{"compound": "MoZrC2", "space_group": "R-3m", "system": "uniaxially strained by -3.6% along [0001]", "method": "CHGNet 0.3.0 (machine-learned potential)", "average volume per atom [Å3/atom]": 12}
{"compound": "NbHfPb2O6", "space_group": "P4/mmm", "method": "SevenNet-0 (machine-learned potential)", "average volume per atom [Å3/atom]": 14}
{"compound": "MoWGe2Si2", "space_group": "Amm2", "method": "PET-OMAD-S (machine-learned potential)", "average volume per atom [Å3/atom]": 14}
{"compound": "rhombohedral lanthanum aluminium oxide", "space_group": "R-3c", "system": "uniaxially strained by +1.5% along [11-20]", "method": "GGA-PBEsol", "average volume per atom [Å3/atom]": 11, "lab value": "unstrained LaAlO3 (R-3c): volume = 10.85 Å³/atom (diffraction)"}
{"compound": "InScYN3", "space_group": "P3m1", "method": "DFT-LDA", "average volume per atom [Å3/atom]": 12}
{"compound": "AlGa", "space_group": "R-3m", "method": "GGA-PBEsol", "average volume per atom [Å3/atom]": 17}
{"compound": "Ca3CTe", "space_group": "Pm-3m", "method": "RPBE", "average volume per atom [Å3/atom]": 26}
{"compound": "MoNb2Si6", "space_group": "C222", "system": "ε_biax = -0.75% in the (001) plane", "method": "MACE-MPA-0 (machine-learned potential)", "average volume per atom [Å3/atom]": 14}
{"compound": "AlLaSi", "space_group": "I4_1md", "method": "DFT-LDA", "average volume per atom [Å3/atom]": 22}
{"compound": "Ti7ZrN4", "space_group": "Amm2", "system": "uniaxially strained by -1% along [001]", "method": "GGA-PBE", "average volume per atom [Å3/atom]": 13}
{"compound": "TaCr3CN3", "space_group": "P3m1", "system": "uniaxially strained by -0.8% along [0001]", "method": "PET-MAD-S 1.6 (machine-learned potential)", "average volume per atom [Å3/atom]": 9}
{"compound": "Ge3Si", "space_group": "P3m1", "method": "GGA-PBE", "average volume per atom [Å3/atom]": 23}